Computed values

r²SCAN-L gives PdCu2Ga (space group P4/mmm, No. 123) a volume of 13 Å³ per atom. PET-OMat-S (machine-learned potential) predicts that MgNi2Ga (space group P4/mmm, No. 123) has a volume of 13 Å³ per atom. GGA-PBEsol gives BaAg2SiTe4 (space group I222) a volume of 31 Å³ per atom. LDA gives BeSnP2 (space group I-42d, No. 122) a volume of 19 Å³ per atom. r²SCAN gives AlBAs2 (space group P-4m2, No. 115) (+0.5% biaxial strain in the (001) plane) a volume of 18 Å³ per atom. r²SCAN+rVV10+SOC predicts that GeSc4STe6 (space group P-3m1, No. 164) has a volume of 28 Å³ per atom. PET-OMat-S (machine-learned potential) gives TiNi2In (space group Fm-3m) a volume of 14 Å³ per atom. GGA-PBEsol predicts that Pb4CdTe5 (space group I4/m, No. 87) has a volume of 32 Å³ per atom. HISS gives FeGa (space group Pm-3m) a volume of 14 Å³ per atom. Experimentally, FeGa (R-3m) has a volume of 13.33 Å³/atom (diffraction). GFN1-xTB (tight binding) gives B3AlP3As (space group Amm2) a volume of 15 Å³ per atom. MACE-MPA-0 (machine-learned potential) gives Zr2GaS4 (space group P2/m, No. 10) a volume of 24 Å³ per atom. SevenNet-l3i5 (machine-learned potential) gives LiLuZn (space group P-62m, No. 189) a volume of 20 Å³ per atom. AM05 gives ZrS2 (space group P21/m, No. 11) a volume of 20 Å³ per atom. GGA-PBEsol gives ordered LiTlS0.5Te1.5 (space group C2, No. 5) (+0.5% biaxial strain in the (001) plane) a volume of 31 Å³ per atom. r²SCAN gives Nb2W5 (space group R-3m) (+0.5% biaxial strain in the (0001) plane) a volume of 16 Å³ per atom. optB88-vdW predicts that BaSrTiTe4 (space group P21/m) has a volume of 37 Å³ per atom. PET-OMAD-S (machine-learned potential) predicts that Hf6CNO (space group P312) (-1.5% uniaxial strain along [1-100]) has a volume of 15 Å³ per atom. LDA gives NaSr2InI2Br4 (space group P1, No. 1) a volume of 36 Å³ per atom. PET-OMat-S (machine-learned potential) gives CoIr2Si6 (space group P-3m1, No. 164) a volume of 15 Å³ per atom. GGA-PBEsol gives ordered In0.25Al0.75P0.25As0.75 (space group Pmm2, No. 25) (at 8 GPa) a volume of 21 Å³ per atom. PET-OMAD-S (machine-learned potential) predicts that RhCu2Al (space group P4/mmm, No. 123) has a volume of 12 Å³ per atom. r²SCAN predicts that AuInTe2 (space group P1, No. 1) has a volume of 33 Å³ per atom. GGA-PBEsol gives YHfTaO6 (space group P42nm) a volume of 13 Å³ per atom. HSE predicts that Ba2RuInO6 (space group Fm-3m) (remark: not the ground state) has a volume of 14 Å³ per atom. When Ba2RuInO6 (P-3m1) is measured, the volume is 14.34 Å³/atom (diffraction). r²SCAN gives YVOSe2 (space group C2/m, No. 12) (at 5 GPa) a volume of 17 Å³ per atom. r²SCAN gives ordered PbS0.2Se0.2Te0.6 (space group R3m, No. 160) a volume of 42 Å³ per atom. r²SCAN+D3(BJ) gives ordered AuBr1.5Cl0.5 (space group Pm, No. 6) a volume of 28 Å³ per atom. GGA-PBEsol predicts that wolframite-type ScTaO4 (space group P2/c) (-1% uniaxial strain along [100]) has a volume of 12 Å³ per atom. r²SCAN gives Zr2PdSi2 (space group Immm, No. 71) a volume of 17 Å³ per atom. HSEsol gives Sr2CuZn (space group R3m, No. 160) a volume of 33 Å³ per atom. PET-OMat-S (machine-learned potential) gives LiSnP (space group P63mc, No. 186) a volume of 21 Å³ per atom. PET-OMAD-S (machine-learned potential) gives GeSi3 (space group R-3) (+1% uniaxial strain along [0001]) a volume of 19 Å³ per atom.